Computed values

tetragonal SrMnSn in #129
functional: GAM
magnetization M: 0.00 μB per atom

InGeSb in P63mc
functional: TM
volume per atom: 24.7 Å3/atom

Nb2CoCu in I4/mmm
functional: r²SCAN
volume per atom: 14.4 Å3/atom

trigonal Hf$_{6}$CN$_{2}$ in #162
functional: HSE
volume per atom: 15.9 Å3/atom

rhombohedral Sc$_{4}$RhAu$_{2}$Ga in #166, under 1.5 GPa pressure
functional: vdW-DF3-opt1
N(E) within ~0.2 eV of E$_{F}$: 0.659 states/eV per atom

Ca2Zn2S3Se in P3m1
functional: GLLB-SC
calculated E$_{gap}$: 2.84 eV

trigonal BaMoSbO$_{6}$ in #163
functional: GGA-PBEsol
volume per atom: 15.5 Å3/atom

Cd3SnS3Se in P4/mmm, on the lattice of Cd3ZnS3Se
functional: r²SCAN
optical reflectance for 589 nm light: 38.93 %
index of refraction n for 589 nm light: 3.138
absorption index k at 589 nm: 1.852
index of refraction n for 193 nm light: 1.486
absorption index k at 193 nm: 2.007

cubic Hf$_{3}$Pb in #223
functional: r²SCAN
volume per atom: 22.1 Å3/atom

rhombohedral RaMoF$_{6}$ in #166, +2% (11$\bar{2}$0) biaxial strain
functional: mBJ
maximum atom-resolved spin moment: 1.715 μ_B

hexagonal Cs$_{5}$KAs$_{2}$ in #187
functional: BEEF-vdW
N(E) within ~0.2 eV of E$_{F}$: 0.457 states/eV per atom

hexagonal YPdGa in #189
functional: r²SCAN
lattice parameter a: 7.335 Å
c: 3.782 Å
crystallographic density D$_{x}$: 7.492 g/cm3
⟨d$_{NN}$⟩: 2.770 Å
shortest Y–X distance (X in the first shell): 2.916 Å
longest Y bond length in the first coordination shell: 3.233 Å

monoclinic BaPd$_{2}$S$_{4}$ in #11, -0.8% (001) biaxial strain
functional: PBE0-1/3
calculated E$_{gap}$: 3.09 eV

Ag3AsS4 in Pmn21, at 2 GPa
functional: GGA-PBEsol
electron effective mass m*: 0.16 m₀

orthorhombic Y$_{2}$ScGaN$_{4}$ in #65
functional: GGA-PBEsol
crystallographic density D$_{x}$: 5.711 g/cm3
⟨d$_{NN}$⟩: 2.221 Å
lattice parameter a: 6.493 Å
length of lattice vector b: 9.559 Å
c: 3.265 Å
⟨d⟩ from the Ga site to its 6 NNs: 2.347 Å

CH7N7O4 in Pc
functional: rVV10
remark: doubtful
electron effective mass m*: 5.92 m₀

hexagonal Ca$_{3}$Au$_{2}$AgTl$_{3}$ in #189, -1.5% (0001) biaxial strain
functional: MACE-MPA-0 (machine-learned potential)
strain energy: 1.623 meV/atom
half-trace of the in-plane stress tensor (compression negative): -0.669 GPa

rhombohedral Sr$_{3}$Sb$_{2}$O$_{8}$ in #166, +2% (0001) biaxial strain
functional: HSE
calculated E$_{gap}$: 4.33 eV

orthorhombic Ti$_{3}$VC$_{3}$ in #63
functional: r²SCAN
lattice parameter a: 8.277 Å
length of lattice vector b: 8.652 Å
c: 4.354 Å
crystallographic density D$_{x}$: 4.912 g/cm3
⟨d$_{NN}$⟩: 2.022 Å

tetragonal YPd$_{5}$Al$_{4}$ in #123, -1.5% uniaxial deformation along [100]
functional: HISS
calculated E$_{gap}$: 0.00 eV

1T-niobium disulfide in #164, +2.4% uniaxial deformation along [1$\bar{1}$00]
functional: r2SCAN+D3(BJ)
lattice parameter a: 3.421 Å
c: 5.842 Å
crystallographic density D$_{x}$: 4.470 g/cm3
⟨d$_{NN}$⟩: 2.473 Å
shortest S–X distance (X in the first shell): 2.473 Å
longest S bond length in the first coordination shell: 2.484 Å
measured: NbS2 (P-3m1): a = 3.42, c = 5.938 Å (film, 293 K, synchrotron powder XRD); unstrained NbS2 (phase not stated): density 4.4 g/cm³

Hg8SeTe7 in Pmm2, +1.2% biaxial strain in the (001) plane
functional: GGA-PBEsol
volume per atom: 34.1 Å3/atom

orthorhombic CaHgGe in #62
functional: vdW-DF-C09
remark: doubtful: it includes the strain energy of another functional's geometry
ΔH$_{f}$: -0.68 eV per atom

monoclinic Pt$_{2}$AgNiSi$_{4}$ in #6, +1.5% (001) biaxial strain
functional: BLYP
N(E) within ~0.2 eV of E$_{F}$: 0.325 states/eV per atom